DFT results

Calculations on pyrite-type GeN2 (at 5 GPa) with DD-r2SCANH yield a calculated Eg^dir of 4.874 eV.

With DFT-PBEsol, we obtain for In2CO in P-4m2 (remark: doubtful: two programs disagree under PBEsol) an isotropic average of the lattice thermal conductivity tensor at 300 K of 41.62 W/(m·K), a lattice thermal conductivity κL along c at 300 K of 31.68 W/(m·K) and an isotopically pure lattice thermal conductivity κ_pure at 300 K, averaged over x, y and z of 41.94 W/(m·K).

Calculations on CsRbSn2O3 in R-3m (-2.4% biaxial strain in the (10-10) plane, other dimensions held) with PET-OMAD-S (machine-learned potential) yield a strain energy Es of 5.735 meV atom⁻¹ and an average in-plane normal stress (+ tensile, − compressive) of -1.662 GPa.

Calculations on CdZn3S4 in P-4m2 with WC yield a calculated Eg^dir of 1.631 eV. Experiment gives Cd0.25Zn0.75S (alloy, P63mc) a band gap of 3.2 eV (film, optical absorption).

With DFT-PBEsol, we obtain for Rb2YScS4 in P-3m1 a calculated Eg^dir of 2.502 eV.

With hybrid DFT (HSE06), we obtain for Li6YLuAs4 in C2/m (+3% (100) biaxial strain, out-of-plane dimension fixed) a calculated energy band gap of 0.7 eV.

Calculations on BAlPSb in R3m with DFT (LDA) yield an electron band mass of 0.30 m0.

Calculations on Mg3ZnGe2O8 in R-3m with HSE06+BSE yield a real part of the complex refractive index at 589 nm with excitonic effects of 1.859.

With DFT (r2SCAN), we obtain for HfNb3Si2C6 in P3m1 (using the HfTi3Si2C6 cell parameters) (remark: without LO-TO splitting) a highest phonon wavenumber at q = 0 (without LO–TO splitting) of 773 cm-1.

Calculations on ordered Mg0.75Zn0.25O in P-6m2 (ε_[11-20] = +1%, uniaxial) with DFT (r2SCAN) yield a strain energy Es of 0.327 meV atom⁻¹ and a uniaxial normal stress (compression negative) of 1.010 GPa.

Calculations on Ba2RuRhGe2 in P-4m2 with DFT (r2SCAN) (remark: doubtful: it relaxed to a cell whose proportions differ from the given one's by over 8%) yield a lowest optical-branch frequency at the BZ center (negative for an imaginary mode) of 62.64 cm-1.

With hybrid DFT (HSE06), we obtain for Cd3HgSTe3 in Pm a calculated Eg^dir of 0.906 eV.

Calculations on TiCuAu in I4mm with hybrid DFT (HSE06) yield a calculated energy band gap of 0.0 eV.

With MS-B86bl, we obtain for KSe8 in I-4m2 (remark: doubtful: it relaxed to a cell whose proportions differ from the given one's by over 8%) an E_f of -0.1 eV per atom.

Calculations on Mo2Ru in Fd-3m with DFT (r2SCAN) yield a ρ_calc of 10.49 g/cc, a mean NN distance of 2.686 Å, a cell parameter a of 7.184 Å and an average distance from Mo to its 6 nearest neighbors of 2.540 Å.

With G0W0+BSE, we obtain for calcium pyrotantalate in C2/m a lowest direct exciton binding energy of 1.858 eV, an energy of the lowest optically active exciton of 5.405 eV and a real part of the complex refractive index at 589 nm with excitonic effects of 1.822.

With DFT (r2SCAN), we obtain for Cs2MgI4 in I4/mmm an εs of 8.

Calculations on Lu2Y2GaN5 in R-3m with hybrid DFT (HSE06) yield an E_f of -1.4 eV per atom.

Calculations on zirconium dialuminide in P6/mmm with DFT-PBEsol yield a D(E) averaged from about 0.2 eV below to about 0.2 eV above EF of 0.399 states/eV per atom and an average band velocity magnitude at EF of 6.203 10⁵ m/s.

With r2SCAN+D4, we obtain for Zn2Si2PAs3 in C2 an εs of 12.

With hybrid DFT (HSE06), we obtain for Ca2Rh3Al in R-3m (remark: doubtful: it includes the strain energy of another functional's geometry) an E_f of -0.7 eV per atom.

Calculations on VPdNi2Ge2 in P4mm (at 5 GPa) with r2SCAN+SOC yield a volume of 13 A^3/atom.

Calculations on Mo2SnP in Pmn21 with DFT (r2SCAN) yield an E_f of -0.1 eV per atom.

Calculations on cobalt sulfarsenide in Pmn21 with CHGNet 0.3.0 (machine-learned potential) (remark: without LO-TO splitting) yield a highest phonon wavenumber at q = 0 (without LO–TO splitting) of 254 cm-1.